DFT results

GGA-PBEsol gives ScAlO3 (R32) (R3 order with 29% unlike pairs) a formation energy of -3.32 eV per atom.
PET-MAD-S 1.6 (machine-learned potential) predicts that insoluble anhydrite (CaSO4) ((010) plane strained biaxially by -1.5%) has an energy relative to the unstrained cell of 2.825 meV/atom and a mean in-plane stress, positive in tension of -2.438 GPa.
GGA-PBEsol predicts that tetragonal BaTiO3 (P4mm) has a volume of 12.7 Å³ per atom. Measurements on it find a volume of 12.86 Å³/atom (diffraction).
GGA-PBEsol predicts that V2O2Se (I41md) (constrained to the V2O2Te lattice) has a mean distance to the nearest neighbour of 1.982 Å and a mean distance from the Se site to its 2 nearest neighbours of 2.399 Å.
GGA-PBEsol predicts that CeRhCd2In3 (P-4m2) ((100) plane strained biaxially by +2%) has a magnetic moment of 0.09 μB per atom.
r2SCAN+rVV10 predicts that KAlRu2O6 (Imm2) (-0.5% biaxial strain in the (001) plane) (remark: doubtful: the average over energy may be far from the value at the Fermi level itself, and can even change the other way) has a density of states within about 0.2 eV of the Fermi level of 0.583 states/eV per atom.
GGA-PBE predicts that TiZrN2 (P-6m2) has a formation energy of -1.62 eV per atom.
SevenNet-0 (machine-learned potential) gives KScTi2O6 (Amm2) (remark: without LO-TO splitting) a highest zone-center phonon of 744 cm⁻¹.